Compound & Symmetry & System & Functional & Result & experiment \\
\hline
tetragonal HfSnO4 (hafnium tin oxide) & P-4m2, no. 115 & - & MS2 & calculated minimum direct energy gap 2.432 eV & - \\
CdZn4Se3Te2 & Cm & - & HISS & calculated minimum direct energy gap 2.088 eV & - \\
monoclinic Ca2NbN3 (calcium niobium nitride) & C2/c, no. 15 & -3% biaxial (010) strain at constant perpendicular cell length & B1WC & calculated minimum direct energy gap 3.450 eV & - \\
trigonal InGa2TeSe2 & P3m1, no. 156 & ε_biax = +2% in the (0001) plane & r²SCAN+D3(BJ) & calculated minimum direct energy gap 0.205 eV & - \\
hexagonal InGaS3 (indium gallium sulfide) & P6_1, no. 169 & +2% biaxial (0001) strain at constant perpendicular cell length & HSE06 & calculated minimum direct energy gap 3.221 eV; strain energy 3.192 meV atom⁻¹; average of the two in-plane principal stresses (tension taken as positive) 1.136 GPa & unstrained InGaS3 (P61): band gap 2.73 eV (imaging spectroscopic ellipsometry) \\
tetragonal HfZr2Pt4As4 (hafnium zirconium platinum arsenide) & I-42m, no. 121 & - & HSE06 & calculated minimum direct energy gap 0.920 eV & - \\
Ca6MoWO12 & R-3 & +3% uniaxial strain along [11-20], other dimensions held & r²SCAN0 & calculated minimum direct energy gap 5.086 eV & - \\
monoclinic Cs-K-Mg-Pb compound CsKMgPb & P2_1/m, no. 11 & - & HSE06 & calculated minimum direct energy gap 0.560 eV & - \\